First-principles data

Compound & Symmetry & Case & Method & Remark & Result & measured \\
\hline
Heusler TaCo$_2$Al & - & -2.25% strain along [110], no Poisson relaxation & PBEsol & - & mean density of states in a window of roughly ±0.2 eV centred on E$_F$ 0.489 states/eV per atom; Fermi velocity averaged over the Fermi surface 2.774 10⁵ m/s; DOS spin polarization near E$_F$ 9.45 %; maximum site-projected spin moment 0.964 μ_B; elastic strain energy 8.124 meV per atom; applied uniaxial stress (σ > 0 for tension) -8.964 GPa & unstrained TaCo2Al (Fm-3m): ordered moment = 0.75 μB (for Co) \\
magnesium zinc cadmium telluride (MgZn$_5$CdTe$_7$) & Cm & - & PBEsol & without LO-TO splitting & highest Γ-point phonon frequency 260 cm⁻¹ & - \\
Mg-Y-Zn-In compound MgYZn$_2$In & I$\bar{4}$m2 & - & LDA & - & mean density of states in a window of roughly ±0.2 eV centred on E$_F$ 0.475 states/eV per atom & - \\
Al$_2$GeSe & I$\bar{4}$2d & biaxially strained by +2% in the (001) plane & LDA & - & calculated band gap 1.1 eV & - \\
KNaPH & P3m1 & - & HSE06 & - & cell volume per atom 23 Å3/atom & - \\
manganese gallium germanide (MnGaGe) & P4/nmm & - & r2SCAN+SOC & - & mean density of states in a window of roughly ±0.2 eV centred on E$_F$ 0.503 states/eV per atom; maximum site-projected spin moment 3.284 μ_B; max. abs. orbital moment on a single atom 0.014 μ_B & ordered moment = 1.66 μB (Cu2Sb type, for Mn, M(I) site) \\
LiIn$_2$SbTe$_2$ & I$\bar{4}$m2 & under biaxial strain of +1.5% in the (110) plane, other dimensions fixed & PET-OMAD-S (machine-learned potential) & - & elastic strain energy 2.628 meV per atom; average of the two in-plane principal stresses (tension taken as positive) 0.850 GPa & - \\
lithium iodide (LiI$_2$) & P$\bar{1}$ & - & mTASK & - & calculated band gap 2.2 eV & - \\
Sc-Ti-Cu-In compound ScTiCu$_4$In$_2$ & P4/mmm & - & LDA & - & E$_{form}$ -0.3 eV per atom & - \\
Ca-Ti-Ir-In compound CaTiIrIn & F$\bar{4}$3m & - & PBEsol & - & E$_{form}$ -0.3 eV per atom & - \\
cesium thallium chloride (Cs$_2$TlCl$_3$) & Immm & - & LDA & - & hole eff. mass (directional harmonic avg.) 1.094 mₑ; G$_{VRH}$ 8.60 GPa; E$_{VRH}$ 22.89 GPa; VRH Poisson's ratio 0.330; longitudinal wave speed c$_L$ in a polycrystal 2.751 km s⁻¹ & - \\
red zinc diphosphide & - & -0.75% [001] uniaxial strain & PBEsol & - & total (electronic + ionic) dielectric constant 11 & unstrained ZnP2 (P21/c): static permittivity = 9.1 (along a) \\
SrO2 & C2/c & -2.25% biaxial strain in the (001) plane, other dimensions held & r2SCAN & - & elastic strain energy 10.05 meV per atom; average of the two in-plane principal stresses (tension taken as positive) -4.563 GPa & - \\
rubidium lithium mercury selenide (RbLiHgSe$_2$) & I$\bar{4}$m2 & - & TASK & - & electron effective mass 0.26 mₑ & - \\
Zr-Sc-Fe-Pt compound ZrSc$_2$Fe$_3$Pt$_6$ & C2/m & - & SCAN+rVV10 & doubtful: it includes the strain energy of another functional's geometry & E$_{form}$ -1.0 eV per atom & - \\
Na$_2$LaO$_6$I & R$\bar{3}$ & biaxially strained by -2% in the (11$\bar{2}$0) plane & r2SCAN & - & cell volume per atom 13 Å3/atom & - \\